Calculated properties

At the MACE-MPA-0 (machine-learned potential) level, Sn2GeSiO8 [I-4] shows a V/N of 10.4 Å³/atom.
According to GFN1-xTB (tight binding), scandium titanium nitride (ScTi3N4) [No. 221] has a V/N of 9.3 Å³/atom.
At the DFT-LDA level, Sn2GeSi [No. 6] shows a V/N of 27.2 Å³/atom.
At the MACE-MPA-0+D3(BJ) (machine-learned potential) level, CaSrZr2O6 [Amm2] shows a V/N of 14.6 Å³/atom.
When SiC (24-layer polytype, R3m) at ambient pressure is measured, the volume is 10.37 Å³/atom (diffraction). At the GFN1-xTB (tight binding) level, 4H-SiC (at 12 GPa) shows a V/N of 10.7 Å³/atom.
According to GGA-PBEsol, hafnium zirconium titanium oxide (HfZr2TiO8) [No. 115] (at 8 GPa) has a V/N of 10.3 Å³/atom.
According to r²SCAN, SnSi7 [Pm] has a V/N of 21.7 Å³/atom.
At the MACE-MPA-0 (machine-learned potential) level, indium gallium aluminum arsenide (InGa3AlAs5) [No. 44] (ordered Imm2 structure with 20% unlike-atom pairs) shows a V/N of 24.7 Å³/atom.
At the PET-OMat-S (machine-learned potential) level, SnGeO4 [No. 65] (under uniaxial strain of +2.4% in the [010] direction) shows a V/N of 11.4 Å³/atom.
At the GGA-PBE level, Nb2BiAsS4 [No. 164] shows a V/N of 20.8 Å³/atom.
Experimentally, InBi (P4/nmm) has a volume of 29.88 Å³/atom (diffraction). According to PET-OMat-S (machine-learned potential), InBi [Fm-3m] has a V/N of 31.9 Å³/atom.
At the GGA-PBEsol level, AuIn2Sn2 [I4/mmm] shows a V/N of 24.0 Å³/atom.
According to GGA-PBE, the Y-Pt-Sn compound YPtSn2 [No. 123] has a V/N of 22.6 Å³/atom.
According to MACE-MPA-0 (machine-learned potential), InAlAsSb [P3m1] has a V/N of 29.4 Å³/atom.
At the r²SCAN level, Li2Na2TeSe3 [No. 156] (at 1.5 GPa) shows a V/N of 22.7 Å³/atom.
At the GGA-PBEsol level, C14 Mn2Zr (ferromagnetic) shows a V/N of 13.8 Å³/atom.
At the GGA-PBEsol level, indium gallium oxide (In3GaO6) [No. 146] shows a V/N of 11.9 Å³/atom.
Measurements on Cs2WCl6 (Fm-3m) find a volume of 29.87 Å³/atom (293 K, diffraction). At the PET-OMat-S (machine-learned potential) level, vacancy-ordered double perovskite Cs2WCl6 [Fm-3m] shows a V/N of 33.1 Å³/atom.
As measured, InAgSe2 (I-42d) has a volume of 27.00 Å³/atom (diffraction). According to GGA-PBEsol, CuAu-ordered InAgSe2 [No. 115] has a V/N of 27.3 Å³/atom.
At the PET-OMat-S (machine-learned potential) level, Na6SiWO8 [No. 3] shows a V/N of 12.3 Å³/atom.
According to PET-OMat-S (machine-learned potential), Ag2MgHfSe4 [P-3m1] has a V/N of 25.4 Å³/atom.
According to r²SCAN, Cs2AlGaS4 [C2] (-2.4% biaxial strain in the (001) plane) has a V/N of 30.1 Å³/atom.
At the SevenNet-0 (machine-learned potential) level, Pr2CN2O2 [No. 164] shows a V/N of 16.3 Å³/atom.
Measurements on Au3In (Pmmn) find a volume of 17.98 Å³/atom (diffraction). At the r²SCAN level, Au3In [Pmmn] shows a V/N of 18.4 Å³/atom.